In₂ScCu₆Lu₃O₁₂ (C2/m) by HSE06 -> phonon thermal conductivity in the direction of highest conductivity at room temperature from HSE06 Boltzmann transport calculations 18.15 W/m·K, bulk-normalised phonon thermal conductivity κ_ph/κ_ph,bulk at grain size d = 50 nm and T = 300 K (HSE06) 31 %
CuCeLaO₄ (P3m1), temperature: 300, grain: 50 by HSE06 -> phonon thermal conductivity in the direction of highest conductivity at room temperature from HSE06 Boltzmann transport calculations 5.43 W/m·K, Tr(κ_L)/3 of the isotope-pure crystal at room temperature from the phonon Boltzmann equation with HSE06 5.33 W/m·K, relative contribution of four-phonon processes to the scattering of heat-carrying modes at room temperature, from the Boltzmann transport equation with HSE06 5.5 %, phonon mean free path at 50% cumulative lattice thermal conductivity at room temperature (BTE, HSE06) 45.0 nm, a-axis lattice thermal conductivity at room temperature (BTE, HSE06) 5.43 W/m·K, lattice thermal conductivity along the b axis at room temperature from the Boltzmann transport equation with HSE06 5.43 W/m·K
NiBaO₃ (Pnma), temperature: 300 by HSE06 -> phonon thermal conductivity in the direction of highest conductivity at room temperature from HSE06 Boltzmann transport calculations 38.37 W/m·K, Tr(κ_L)/3 of the isotope-pure crystal at room temperature from the phonon Boltzmann equation with HSE06 16.31 W/m·K, relative contribution of four-phonon processes to the scattering of heat-carrying modes at room temperature, from the Boltzmann transport equation with HSE06 8.2 %, phonon mean free path at 50% cumulative lattice thermal conductivity at room temperature (BTE, HSE06) 18.2 nm, a-axis lattice thermal conductivity at room temperature (BTE, HSE06) 38.37 W/m·K, lattice thermal conductivity along the b axis at room temperature from the Boltzmann transport equation with HSE06 2.72 W/m·K
SmBiAl2Mo2O12 (Pc) by HSE06 -> phonon thermal conductivity in the direction of highest conductivity at room temperature from HSE06 Boltzmann transport calculations 3.61 W/m·K
RhGa₂ScO₆ (Cm) by HSE06 -> phonon thermal conductivity in the direction of highest conductivity at room temperature from HSE06 Boltzmann transport calculations 50.01 W/m·K
PdCuO₂ (Pmmm), temperature: 300 by HSE06 (remark: without scattering by spins) -> phonon thermal conductivity in the direction of highest conductivity at room temperature from HSE06 Boltzmann transport calculations 106.62 W/m·K, Tr(κ_L)/3 of the isotope-pure crystal at room temperature from the phonon Boltzmann equation with HSE06 76.86 W/m·K, a-axis lattice thermal conductivity at room temperature (BTE, HSE06) 58.13 W/m·K, lattice thermal conductivity along the b axis at room temperature from the Boltzmann transport equation with HSE06 106.62 W/m·K, BTE-predicted c-direction phonon thermal conductivity κ_ph at room temperature in HSE06 48.26 W/m·K
Zn₃Cu₂O₅ (I4̄m2), temperature: 300 by HSE06 (remark: without scattering by spins) -> phonon thermal conductivity in the direction of highest conductivity at room temperature from HSE06 Boltzmann transport calculations 34.23 W/m·K, Tr(κ_L)/3 of the isotope-pure crystal at room temperature from the phonon Boltzmann equation with HSE06 28.77 W/m·K, a-axis lattice thermal conductivity at room temperature (BTE, HSE06) 34.23 W/m·K, lattice thermal conductivity along the b axis at room temperature from the Boltzmann transport equation with HSE06 34.23 W/m·K, BTE-predicted c-direction phonon thermal conductivity κ_ph at room temperature in HSE06 12.72 W/m·K
TlLaSe2 (R-3m), temperature: 300 by HSE06 -> phonon thermal conductivity in the direction of highest conductivity at room temperature from HSE06 Boltzmann transport calculations 1.15 W/m·K, Tr(κ_L)/3 of the isotope-pure crystal at room temperature from the phonon Boltzmann equation with HSE06 1.00 W/m·K, relative contribution of four-phonon processes to the scattering of heat-carrying modes at room temperature, from the Boltzmann transport equation with HSE06 25.2 %, phonon mean free path at 50% cumulative lattice thermal conductivity at room temperature (BTE, HSE06) 4.1 nm, a-axis lattice thermal conductivity at room temperature (BTE, HSE06) 1.15 W/m·K, lattice thermal conductivity along the b axis at room temperature from the Boltzmann transport equation with HSE06 1.15 W/m·K
ordered Ge₀.₉Si₀.₁ (I4̄), temperature: 300 by HSE06 -> phonon thermal conductivity in the direction of highest conductivity at room temperature from HSE06 Boltzmann transport calculations 44.43 W/m·K, Tr(κ_L)/3 of the isotope-pure crystal at room temperature from the phonon Boltzmann equation with HSE06 48.75 W/m·K, relative contribution of four-phonon processes to the scattering of heat-carrying modes at room temperature, from the Boltzmann transport equation with HSE06 6.2 %, phonon mean free path at 50% cumulative lattice thermal conductivity at room temperature (BTE, HSE06) 513.5 nm, a-axis lattice thermal conductivity at room temperature (BTE, HSE06) 44.43 W/m·K, lattice thermal conductivity along the b axis at room temperature from the Boltzmann transport equation with HSE06 44.43 W/m·K
MgAl10O16 (R3m), temperature: 300, grain: 20 by HSE06 -> phonon thermal conductivity in the direction of highest conductivity at room temperature from HSE06 Boltzmann transport calculations 25.72 W/m·K, Tr(κ_L)/3 of the isotope-pure crystal at room temperature from the phonon Boltzmann equation with HSE06 25.46 W/m·K, relative contribution of four-phonon processes to the scattering of heat-carrying modes at room temperature, from the Boltzmann transport equation with HSE06 2.1 %, phonon mean free path at 50% cumulative lattice thermal conductivity at room temperature (BTE, HSE06) 97.3 nm, a-axis lattice thermal conductivity at room temperature (BTE, HSE06) 25.72 W/m·K, lattice thermal conductivity along the b axis at room temperature from the Boltzmann transport equation with HSE06 25.72 W/m·K
Pt₂BaS₃ (P4₁2₁2), temperature: 300 by HSE06 -> phonon thermal conductivity in the direction of highest conductivity at room temperature from HSE06 Boltzmann transport calculations 1.29 W/m·K, Tr(κ_L)/3 of the isotope-pure crystal at room temperature from the phonon Boltzmann equation with HSE06 1.25 W/m·K, relative contribution of four-phonon processes to the scattering of heat-carrying modes at room temperature, from the Boltzmann transport equation with HSE06 14.1 %, phonon mean free path at 50% cumulative lattice thermal conductivity at room temperature (BTE, HSE06) 4.2 nm, a-axis lattice thermal conductivity at room temperature (BTE, HSE06) 1.29 W/m·K, lattice thermal conductivity along the b axis at room temperature from the Boltzmann transport equation with HSE06 1.29 W/m·K
Be3PoTe2 (P3m1), temperature: 300 by HSE06 -> phonon thermal conductivity in the direction of highest conductivity at room temperature from HSE06 Boltzmann transport calculations 52.93 W/m·K, Tr(κ_L)/3 of the isotope-pure crystal at room temperature from the phonon Boltzmann equation with HSE06 64.65 W/m·K, relative contribution of four-phonon processes to the scattering of heat-carrying modes at room temperature, from the Boltzmann transport equation with HSE06 8.8 %, phonon mean free path at 50% cumulative lattice thermal conductivity at room temperature (BTE, HSE06) 143.4 nm, a-axis lattice thermal conductivity at room temperature (BTE, HSE06) 52.93 W/m·K, lattice thermal conductivity along the b axis at room temperature from the Boltzmann transport equation with HSE06 52.93 W/m·K
AuPtAgO₄ (P2/m), temperature: 300 by HSE06 -> phonon thermal conductivity in the direction of highest conductivity at room temperature from HSE06 Boltzmann transport calculations 104.98 W/m·K, Tr(κ_L)/3 of the isotope-pure crystal at room temperature from the phonon Boltzmann equation with HSE06 54.03 W/m·K, relative contribution of four-phonon processes to the scattering of heat-carrying modes at room temperature, from the Boltzmann transport equation with HSE06 10.0 %, phonon mean free path at 50% cumulative lattice thermal conductivity at room temperature (BTE, HSE06) 125.5 nm, a-axis lattice thermal conductivity at room temperature (BTE, HSE06) 34.14 W/m·K, lattice thermal conductivity along the b axis at room temperature from the Boltzmann transport equation with HSE06 104.98 W/m·K
AgCuLi₄Sb₂ (P4̄m2), temperature: 300 by HSE06 -> phonon thermal conductivity in the direction of highest conductivity at room temperature from HSE06 Boltzmann transport calculations 1.76 W/m·K, Tr(κ_L)/3 of the isotope-pure crystal at room temperature from the phonon Boltzmann equation with HSE06 1.76 W/m·K, relative weight of four-phonon processes in the scattering of heat-conducting phonons at room temperature with the HSE06 hybrid functional 23 %, phonon mean free path at 50% cumulative lattice thermal conductivity at room temperature (BTE, HSE06) 6.3 nm, a-axis lattice thermal conductivity at room temperature (BTE, HSE06) 1.76 W/m·K, lattice thermal conductivity along the b axis at room temperature from the Boltzmann transport equation with HSE06 1.76 W/m·K
ZnNaSb (Pbca), temperature: 300 by HSE06 -> phonon thermal conductivity in the direction of highest conductivity at room temperature from HSE06 Boltzmann transport calculations 1.46 W/m·K, Tr(κ_L)/3 of the isotope-pure crystal at room temperature from the phonon Boltzmann equation with HSE06 1.37 W/m·K, relative contribution of four-phonon processes to the scattering of heat-carrying modes at room temperature, from the Boltzmann transport equation with HSE06 7.0 %, phonon mean free path at 50% cumulative lattice thermal conductivity at room temperature (BTE, HSE06) 15.0 nm, a-axis lattice thermal conductivity at room temperature (BTE, HSE06) 1.46 W/m·K, lattice thermal conductivity along the b axis at room temperature from the Boltzmann transport equation with HSE06 1.32 W/m·K [observed: ZnNaSb (P4/nmm): thermal conductivity = 1.5 W/(m K) (polycrystal, 100% dense, 295 K, less the electrons' part, total less Wiedemann-Franz part)]
BN (P63mc), temperature: 300, grain: 20 by HSE06 -> phonon thermal conductivity in the direction of highest conductivity at room temperature from HSE06 Boltzmann transport calculations 147.25 W/m·K, Tr(κ_L)/3 of the isotope-pure crystal at room temperature from the phonon Boltzmann equation with HSE06 90.69 W/m·K, relative contribution of four-phonon processes to the scattering of heat-carrying modes at room temperature, from the Boltzmann transport equation with HSE06 6.1 %, phonon mean free path at 50% cumulative lattice thermal conductivity at room temperature (BTE, HSE06) 328.5 nm, a-axis lattice thermal conductivity at room temperature (BTE, HSE06) 54.36 W/m·K, lattice thermal conductivity along the b axis at room temperature from the Boltzmann transport equation with HSE06 54.36 W/m·K [observed: BN (hexagonal, P63/mmc): thermal conductivity = 390 W/(m K) (in the basal plane, 298 K, bulk)]